Q: What does PBEsol+D3(BJ) give for ZnSiN₂ (R3̄m) (+0.8% [0001] uniaxial strain)?
A: The mean electron mass is 0.45 electron masses.

Task: estimate the WC result for ZrV2N (P4/nmm) (on the lattice of ZrTa2N).
Answer: density of states within about 0.2 eV of the Fermi level 1.000 states/eV per atom

Q: What does r2SCAN+SOC give for Ba₂PtZn (Amm2)?
A: The energy of formation is -0.55 eV per atom.

Q: What does AM05 give for YCu₂As₂ (P3̄m1)?
A: The volume is 18.1 Å³ per atom.

Task: estimate the DFT (PBEsol) result for LiAg₃TiSe₃S (R3m).
Answer: static permittivity 12.1

Q: What does DFT (r2SCAN) give for TiNbPt6 (P4/mmm)?
A: The computed band gap is 0.00 eV.

Q: What does DFT (PBEsol) give for TiAg₃Se₄ (P4̄3m)?
A: The bulk modulus is 25 GPa.

Task: estimate the TASK result for Mg2CdZnO4 (R3m).
Answer: computed band gap 2.85 eV

Q: What does DFT (PBEsol) give for AlWCN (P3m1) (remark: without LO-TO splitting)?
A: The top optical phonon is 760 cm⁻¹.

Q: What does DFT (r2SCAN) give for TaPdS₂ (R3̄m)?
A: The energy of formation is -0.83 eV per atom.

Task: estimate the PBEsol+DMFT result for Fe₂Rh (Fd3̄m).
Answer: largest lasting moment of a d shell in the paramagnet 1.939 μB and largest instantaneous moment of a d shell 2.454 μB

Task: estimate the PET-OMat-S+D3(BJ) (machine-learned potential) result for Mo₂WSe₆ (Cm) (at a pressure of 1 GPa) (remark: without LO-TO splitting).
Answer: top optical phonon 336 cm⁻¹

Task: estimate the CHGNet 0.3.0 (machine-learned potential) result for Heusler ScPd₂Sn (Fm3̄m) (+2% [001] uniaxial strain).
Answer: volume 18.0 Å³ per atom
Measurements on unstrained ScPd2Sn (Fm-3m) find a volume of 17.19 Å³/atom (diffraction).

Task: estimate the DFT-LDA result for TaV₂Si₆ (C222).
Answer: computed band gap 0.00 eV

Q: What does hybrid DFT (HSE06) give for Cu₂Au₂Ag (C2/c) ((001)-plane biaxial strain: +1.5%, cell clamped out of plane)?
A: The computed band gap is 0.00 eV.

Task: estimate the hybrid DFT (HSE06) result for ZrSn₃S₅Se₃ (R3m).
Answer: mean electron mass 0.42 electron masses